DFT results

La<sub>2</sub>BaSe<sub>4</sub> (No. 122) by HSE06 → theoretical band gap 2.57 eV
GaPt<sub>3</sub> (No. 127) by r2SCAN with the coupling to phonons → Sommerfeld coefficient γ in r2SCAN 7.21 mJ/(mol K²)
TaIrGe (F-43m) by HSE06 → theoretical band gap 1.62 eV; vs observed: band gap 1.64 eV (cubic half-Heusler (LiAlSi-type), ceramic, 300 K, UV-vis diffuse reflectance)
PtLi<sub>2</sub>H<sub>4</sub> (No. 136) by r2SCAN+rVV10 → magnetic moment 0.00 μB per atom
YInO3 (R3c) by r2SCAN → theoretical band gap 3.30 eV; vs observed: YInO3 (P63cm): band gap 3.8 eV (powder, diffuse reflectance edge)
La<sub>2</sub>LiSbO<sub>6</sub> (No. 12) by r2SCAN, of the electrons alone, at long wavelengths → refractive index 2.055, birefringence 0.062
AlNaS<sub>2</sub> (No. 9) by r2SCAN+rVV10 → lowest optical vibration at Γ 35 cm⁻¹, highest vibration at Γ, with the longitudinal shift 531 cm⁻¹, mean frequency of the polar vibrations 42 cm⁻¹
HfRbF<sub>5</sub> (No. 63) by r2SCAN → formation energy -3.82 eV per atom